First-principles data

formula  space group  system  theory  remark  result  lab value
Mn₃NbZn₈  P3m1, No. 156  -  PBEsol+DMFT  -  long-time d-shell moment in the paramagnet (maximum over sites) 3.594 Bohr magnetons; largest instantaneous d-electron local moment 3.697 Bohr magnetons  -
chalcopyrite zinc silicon phosphide  I4̄2d, No. 122  -2.4% biaxial strain in the (110) plane  GLLB-SC  -  harmonic average of the effective mass of holes over crystal directions 0.320 m0  unstrained ZnSiP2 (I-42d): hole mass = 0.4 m_e (300 K, Hall effect)
Mn₂CoIn  F4̄3m, No. 216  -  DFT-PBEsol  doubtful  unit-cell edge length a 5.963 angstrom; volumetric mass density 8.885 g/cm3; mean nearest-neighbour (NN) spacing 2.582 angstrom; minimum distance from Mn to its nearest neighbors 2.582 angstrom; distance from Mn to its farthest first-shell neighbor 2.582 angstrom  a = 6.142 Å (polycrystal, powder XRD)
Zr2WC2  P4/mbm  -  DFT-r2SCAN  -  electronic density of states near the Fermi level (within about 0.2 eV) 0.233 states/eV per atom  -
Ba₂MoWO₆  Fm3̄m, No. 225  -  MS2  doubtful: the cell isn't fully relaxed  mean atomic volume 13.2 Å^3/atom  -
UNiGa₅  P4/mmm, No. 123  -  PBEsol+SOC  not the ground state  electronic density of states near the Fermi level (within about 0.2 eV) 1.079 states/eV per atom; largest orbital moment magnitude on any atom 0.579 Bohr magnetons  -
Be₂CuInTe₄  I4̄2m, No. 121  -  TASK  -  harmonic average of the effective mass of holes over crystal directions 0.312 m0  -
c-hafnium(IV) nitride  -  -1.5% biaxial strain in the (110) plane  rMS-RPBEl  -  strain energy per atom 7.325 meV atom⁻¹; mean in-plane stress (negative in compression) -7.131 GPa  -
Co₂FeNiS₆  R3, No. 146  +1.5% uniaxial strain along [0001], other dimensions held  DFT-PBEsol  -  electronic density of states near the Fermi level (within about 0.2 eV) 0.447 states/eV per atom; strain energy per atom 1.623 meV atom⁻¹; σ (uniaxial, tension positive) 2.791 GPa  -
Rh₃IrAl₄  P4/mmm, No. 123  -  WC  -  theoretical bandgap energy 0.00 eV  -
RuIn₂  I4/mcm, No. 140  on the lattice of RuSn2  DFT-HSE06  -  bulk modulus B 68 GPa  -
Mg₂Co₁₀As₃P  C2, No. 5  -  DFT-HSE06  doubtful: it relaxed to a cell whose proportions differ from the given one's by over 8%  net spin moment 1.13 μB per atom  -
orthorhombic palladium monogermanide  -  -  AM05  doubtful: it includes the strain energy of another functional's geometry  formation energy from the elements -0.50 eV/atom  -
KAg₃ZrSe₂S₂  Cmm2, No. 35  -  DFT-PBEsol  -  harmonic average of the effective mass of holes over crystal directions 0.744 m0  -
CaSrO4  C2/m  at 12 GPa  DFT-PBEsol  doubtful: two programs disagree under PBEsol  harmonic average of the effective mass of holes over crystal directions 1.996 m0  -
Al₂B₃As₃Sb₂  Imm2, No. 44  +3% uniaxial strain along [010], other dimensions held  DFT-PBEsol  -  electronic density of states near the Fermi level (within about 0.2 eV) 0.228 states/eV per atom; strain energy per atom 6.972 meV atom⁻¹; σ (uniaxial, tension positive) 3.847 GPa  -